Calculated properties

Within PBE, monoclinic ordered Ge₁.₅Si₁.₅N₄ in Cc (pressure: 20 GPa) is found to have a me* of 0.44 m0.

Pb2BiNbO6 in P4/mmm (on the lattice of Ba2BiNbO6) was studied in MS2, where its DOS within ~0.2 eV of EF equals 0.172 states/eV per atom.

orthorhombic ZrHf₂O₆ in C222 was studied in PBE, where its ΔEf equals -3.27 eV/atom.

cubic SnO₂ in Fd-3m was studied in LDA, where its me* equals 0.27 m0. Experiment gives SnO2 (P42/mnm) an electron mass of 0.3 m_e (density-of-states).

Within PBEsol, orthorhombic MgGeAs₂ in Pna2₁ is found to have a volume per atom of 24.8 Å^3/atom.

Within PBEsol, tetragonal Hf₂RuSiO₈ in P-4m2 (pressure: 1.5 GPa) is found to have a DOS within ~0.4 eV of EF of 0.137 states/eV per atom.

monoclinic HfGeTi₂O₈ in P2 ((001) plane strained biaxially by +2.4%) was studied in r²SCAN, where its maximum first-shell Ge–neighbour separation r_max equals 1.954 Å and its relative change in the (001) interplanar spacing equals -2.719 %.

orthorhombic BaCa₂Ti₃O₉ in Cmmm (pressure: 6 GPa) was studied in PBE, where its calculated energy band gap equals 1.87 eV.

cubic V₃Si was studied in PBE, where its volume per atom equals 13.0 Å^3/atom. In experiments on V3Si (Pm-3n), the volume is 13.15 Å³/atom (diffraction).

Within PBEsol, Al3In in I4/mmm (-1% biaxial strain in the (001) plane) (remark: doubtful: the k-mesh, or the interpolation on it, may be too coarse) is found to have an energy difference ΔE with respect to the unstrained lattice of 0.657 meV per atom and a mean in-plane stress σ∥ (positive = tensile) of -0.678 GPa.

Within LDA, orthorhombic NbWO₄ in Cmmm ((100) plane strained biaxially by -0.8%) is found to have a cell parameter a of 6.960 Å, a b of 6.943 Å, a cell parameter along the c axis of 2.731 Å, a density ρ of 8.576 g cm⁻³, an average nearest-neighbor distance of 1.970 Å and a d_min(W–first shell) of 1.948 Å.

tetragonal La₃Ti₂N₃O₄ in I-4m2 (ε_[001] = -1%, uniaxial) was studied in PBE, where its mh* (harmonic average over directions) equals 0.553 m0.

Within PBE+U, monoclinic SnSi₂O₆ in C2 is found to have a calculated energy band gap of 3.24 eV.

rhombohedral Ag₅AsBr₂ in R-3m was studied in LDA, where its DOS within ~0.2 eV of EF equals 0.206 states/eV per atom.

Within PBEsol, rhombohedral Ag₂TaNbO₆ in R3 (+4.5% biaxial (0001) strain at constant perpendicular cell length) is found to have an average nearest-neighbor distance of 2.050 Å, a d_min(Nb–first shell) of 1.911 Å and a maximum first-shell Nb–neighbour separation r_max of 2.172 Å.

Within PBE, trigonal ScYAl₂O₆ in P-3m1 ((0001) plane strained biaxially by -1%) is found to have a me* of 0.42 m0.

hexagonal TaWS₂Se₂ in P-6m2 was studied in r2SCAN+D3(BJ), where its ΔEf equals -0.94 eV/atom.

Within PBEsol, rhombohedral Sc₃GaO₆ in R3 (pressure: 20 GPa) is found to have a me* of 0.89 m0.

NaW7 in P-4m2 (+3% biaxial strain in the (110) plane) was studied in PBE, where its calculated energy band gap equals 0.00 eV.

Within GFN1-xTB (tight binding), trigonal GeSi₅C₆ in P3m1 is found to have a mh* (harmonic average over directions) of 0.939 m0.

orthorhombic CrNbN₂ in Imma was studied in PBEsol, where its DOS within ~0.4 eV of EF equals 0.503 states/eV per atom, its spin polarisation in the vicinity of the Fermi level equals 12.90 %, its polycrystalline shear modulus in the Voigt-Reuss-Hill approximation equals 136.4 GPa, its E_Hill equals 355.1 GPa, its largest on-site spin moment equals 2.041 μB and its energy relative to the ordered P4/mmm structure equals 10.39 meV per atom.

cubic BaTiO₃ in Pm-3m was studied in GW (G0W0 from PBE), where its calculated energy band gap equals 3.03 eV. In experiments on BaTiO3 (Pm-3m), the band gap is 3.41 eV (thermal gap from high-temperature equilibrium conductivity (above 600 C), conductivity minimum vs PO2).

Within LDA, tetragonal Pb₂CGe in P-4m2 is found to have a Debye temperature (elastic) of 215.2 K.

HfMoN2 in P-6m2 (on the lattice of HfZrN2) was studied in LDA, where its DOS within ~0.2 eV of EF equals 0.677 states/eV per atom.

Within PBEsol, tetragonal YMoSi in P4/nmm is found to have a lowest ω_opt(Γ) (< 0 if imaginary) of 133.1 cm⁻¹.

Within SevenNet-l3i5 (machine-learned potential), PtNi3Al4 in Pm is found to have a lowest ω_opt(Γ) (< 0 if imaginary) of 110.5 cm⁻¹.

cubic Sr₂TiSnO₆ in Fm-3m was studied in PBE (remark: doubtful), where its me* equals 2.98 m0.

Within MACE-MPA-0 (machine-learned potential), monoclinic Sc₃GaAlN₅ in Cm is found to have a bulk elastic modulus of 195 GPa.

orthorhombic Pd₃Ru₂PtSi₃ in Amm2 was studied in PBEsol, where its DOS within ~0.2 eV of EF equals 0.547 states/eV per atom.

Within TPSS, rhombohedral VTaC₂ in R-3m is found to have a volume per atom of 10.1 Å^3/atom.

Within PBE, rhombohedral InNbS₄ in R-3m (remark: doubtful: it includes the strain energy of another functional's geometry) is found to have a ΔEf of -0.50 eV/atom.

Within PBEsol, tetragonal Ag₂MnSnS₄ in I-42m ((001) plane strained biaxially by -1%) is found to have a largest on-site spin moment of 4.073 μB, an energy difference ΔE with respect to the unstrained lattice of 0.752 meV per atom and a mean in-plane stress σ∥ (positive = tensile) of -0.499 GPa.